Calculated properties

DFT-r2SCAN predicts that C15b ZrCu5 has a formation energy of -0.14 eV per atom.
r2SCAN+rVV10 gives a (40-1)-oriented surface of Rb3Hg4Bi2 (C2/m, No. 12) a work function of 2.98 eV.
r2SCAN linear response predicts that C14 TiZn2 (transition: Curie) has a mean-field Curie temperature by linear response of 719 K, a Curie-Weiss temperature by linear response of 719 K and a magnon bandwidth by linear response of 540 meV.
r2SCAN+rVV10 gives a (011)-oriented surface of alacranite (As8S9) a surface energy of 0.19 J/m².
DFT-r2SCAN predicts that anti-K2NiF4-type Ca4Sb2O has a shear modulus of 37 GPa and a Young's modulus of 90 GPa.
DFT-HSE06 gives La2NiCoO6 (P21/c, No. 14) a largest atomic moment of 1.63 μB, a magnetisation of 0.307 T and a lead of parallel spins over the best other order of 33 meV per magnetic atom.
r2SCAN+rVV10 gives the (210) surface of ZnBeTe2 (P-4m2) a surface energy of 0.66 J/m².
r2SCAN+rVV10 predicts that Mg(BF4)F (C2/c, No. 15) has a formation energy of -3.42 eV per atom.
r2SCAN+U gives CoV3O8 (Iba2) a volume of 12.3 Å³ per atom.
DD-RSH-CAM with spin-orbit coupling predicts that Ba2SeO5 (I4mm, No. 107) has a calculated band gap of 6.03 eV.
DFT-r2SCAN gives Sc6Ni2Ru (I4/mcm, No. 140) (remark: the magnetic order is undecided) a largest atomic moment of 0.23 μB, a magnetisation of 0.00 T, a size of the spin polarisation at Fermi level of 0.00 % and a lead of parallel spins over the best other order of -3 meV per magnetic atom.
AFQMC on cohesion (against r2SCAN) predicts that rubidium tetrathioarsenate (I-43m, No. 217) has a correction by AFQMC to the cohesive energy of 0.09 eV per atom.
DFT-r2SCAN predicts that ZrMn6Ga2Sn4 (P6/mmm, No. 191) has a volume of 17.9 Å³ per atom.
r2SCAN+rVV10 predicts that Na2ZrBr6 (R-3, No. 148) has a volume of 29.9 Å³ per atom.
DFT-HSE06 gives Sr2ZnTeO6 (C2/m, No. 12) a calculated band gap of 3.46 eV. Experiment gives it a band gap of 4.14 eV (powder, 298 K, diffuse reflectance).
DFT-r2SCAN gives Ca2MgWO6 (P21/c) a volume of 11.6 Å³ per atom. In experiments on Ca2MgWO6 (P21/c), the volume is 11.60 Å³/atom (293 K, diffraction).
DFT-HSE06 gives nickel niobate (P42/mnm, No. 136) a calculated least direct gap of 3.64 eV. When NiNb2O6 (columbite-type orthorhombic, Pbcn) is measured, the band gap is 2.2 eV.
DFT-r2SCAN predicts that a (110)-oriented surface of SrCo2GeN (Cmcm, No. 63) has a surface energy of 1.27 J/m².
DFT-r2SCAN predicts that Ba4SrO5 (I4/m, No. 87) has a magnetic moment of 0.00 μB per atom.
DFT-r2SCAN gives CrTa2S6 (P-31m, No. 162) a formation energy of -1.02 eV per atom.
DFT-r2SCAN gives a (001)-oriented surface of Fe4Pt (I4/m, No. 87) a surface energy of 2.37 J/m².
DFT-r2SCAN gives the (112) surface of TiIrSi (Pnma) a work function of 4.61 eV.
DFT-HSE06 predicts that SrZn2N2 (P-3m1) has a calculated band gap of 1.66 eV. Experiment gives it a band gap of 1.6 eV (powder).
DFT-r2SCAN gives Ti5CO2N2 (C2/m, No. 12) a formation energy of -2.10 eV per atom.
DFT-r2SCAN gives zinc-blende silver iodide a bulk modulus of 29 GPa. In experiments on AgI (F-43m), the bulk modulus is 24.3 GPa (cubic ZnS type, mean cation polyhedral modulus, equals crystal's by symmetry).
DFT-r2SCAN predicts that Sc5PS4 (Immm, No. 71) has a calculated band gap of 0.00 eV.
r2SCAN+rVV10 gives CsSc2F7 (Cmmm, No. 65) a volume of 14.7 Å³ per atom.
derived from DFT (r2SCAN) gives bixbyite indium(III) oxide (Ia-3, No. 206) a band gap of the r2SCAN run from which G0W0 starts of 1.66 eV.
AFQMC on cohesion (with the RPA's size correction) gives MgZn2P2 (P-3m1, No. 164) a cohesive energy by AFQMC of 2.67 eV per atom and a share of the cohesive energy that comes from correlation of 51.5 %.
DFT-HSE06 predicts that BYNO (Fm-3m, No. 225) has a calculated band gap of 4.50 eV. In the lab, it shows a band gap of 3.8 eV (powder, diffuse reflectance).
DFT-r2SCAN predicts that Mn6N (C2/m, No. 12) has a magnetic moment of 0.00 μB per atom.
DFT-HSE06 predicts that BaLa3MgAlO8 (Pmc21, No. 26) has a formation energy of -3.23 eV per atom.